MoTbO4Cl in C2/m by HSE06 (remark: 4f levels left out) -> calculated Eg 3.84 eV
WNb in Cmmm by RPBE (remark: +0.82 eV on another face) -> RPBE adsorption energy of H relative to that of N 1.04 eV
WC-type vanadium(III) nitride(11-20) slab by the study of a molecule's splitting in DFT (r2SCAN, on a path from the gas that only a learned potential relaxed) (remark: on (11−20)) -> dissociative adsorption barrier of gas-phase H2 (r2SCAN) 0 eV
Ti7SiO16 in Pc by r²SCAN -> total magnetic moment per atom 0.00 μ_B/atom
IrHfCa in P4/nmm by r²SCAN -> volume 24.4 Å^3/atom
IrDyGe(1 0 1) slab in Pnma by r²SCAN -> adsorption energy of the undissociated CH4 molecule with the r²SCAN meta-GGA -0.24 eV
Cu3VSe4 in I-42m by r²SCAN -> B0 75 GPa
Sn2Ru in I4/mcm by r²SCAN -> rigidity modulus 69 GPa, E 177 GPa
MoTaN(0 0 1) slab in P4/nmm by RPBE -> CO adsorption energy using the revised PBE functional of Hammer, Hansen and Nørskov -0.731 eV
eta6-Sn4Cu5(1 1 -2) slab by r²SCAN -> surface energy γ 0.89 J m⁻²
tetragonal inverse spinel zinc orthogermanate by HSE06 -> calculated direct band gap 3.75 eV, calculated density 6.09 g/cm3, E_compound − E_competing phases 25 meV per atom [expt.: Zn2GeO4 (R-3): band gap = 4.9 eV (300 K); Zn2GeO4 (hexagonal, R-3): density = 4.82 g/cm³]
Cd3TeSe2(1 0 0) slab in Imm2 by r²SCAN -> ionisation energy 5.79 eV
ZnCa4O5(10-110) slab in R-3m, against: CdTe by r2SCAN+rVV10 -> depth of the valence band maximum below the vacuum level in semilocal DFT 4.61 eV, electron affinity (semilocal DFT) 0.67 eV
In4CdAs4Se(11-20) slab in R3m by r²SCAN -> ionisation energy 5.21 eV
ordered Sr0.75Ca0.25O in Pm-3m, point defect Zn_i by r2SCAN, against HSE06's band edges -> donor ionization energy ΔED from the conduction band edge 1.24 eV, deepest defect level measured from the nearest band edge 1.24 eV
Al3Nb4C6 in P63/mmc by r²SCAN -> heat of formation -0.43 eV atom⁻¹
wurtz-stannite SnCdLi2S4, start: r²SCAN by GW (G0W0@r2SCAN) -> calculated Eg 3.76 eV [expt.: band gap = 3.26 eV (orthorhombic)]
L12 Pt3Co by r2SCAN+rVV10 -> total magnetic moment per atom 0.77 μ_B/atom [expt.: saturation moment per atom = 0.7 μB]
Na3BN2 in P21/c by r²SCAN -> calculated Eg 2.26 eV
AgLa in Pnma by r²SCAN -> heat of formation -0.27 eV atom⁻¹
CaZr63 in Im-3m by r²SCAN (remark: the magnetic order is undecided) -> total magnetic moment per atom 0.04 μ_B/atom
ordered BeGe0.5Si0.5P2 in I-4 by r2SCAN+rVV10 -> rigidity modulus 74 GPa, E 176 GPa
Ba7MgTa16O48 in Cm by B3LYP -> volume 15.9 Å^3/atom
Os2SrB2 in I4/mmm by r²SCAN -> volume 17.1 Å^3/atom
PdTa4 in Fmmm by r²SCAN -> volume 17.3 Å^3/atom
Zr3O2 in R-3c by r2SCAN+rVV10 -> calculated density 7.12 g/cm3, E_compound − E_competing phases 60 meV per atom, crystal binding energy relative to isolated atoms 7.08 eV atom⁻¹, DOS(EF) 0.16 per eV per atom
ecandrewsite (zinc metatitanate), point defect Cu_Zn by the study of a defect (r2SCAN, against HSE06's band edges) -> defect formation energy E_f (EF at midgap, most favorable chemical potentials) 0.50 eV
ScGdS3 in Pnma by r²SCAN (remark: the magnetic order is undecided) -> total magnetic moment per atom 0.00 μ_B/atom
dirubidium pentafluoroaluminate in Pnma by r²SCAN -> heat of formation -3.51 eV atom⁻¹
Nb2Zr2C3(0 0 1) slab in C2/m by r²SCAN (remark: on (001), next to Nb and Zr) -> r²SCAN co-adsorption energy of adjacent H2O fragments -4.05 eV
chalcopyrite magnesium silicon arsenide in I-42d by HSE06 -> calculated direct band gap 1.82 eV, calculated Eg (with SOC) 1.77 eV, calculated density 3.59 g/cm3, E_compound − E_competing phases -13 meV per atom [expt.: band gap = 1.83 eV]
ludwigite-type Ni2FeO5B(2 0 1) slab by r2SCAN+U -> surface energy γ 1.16 J m⁻²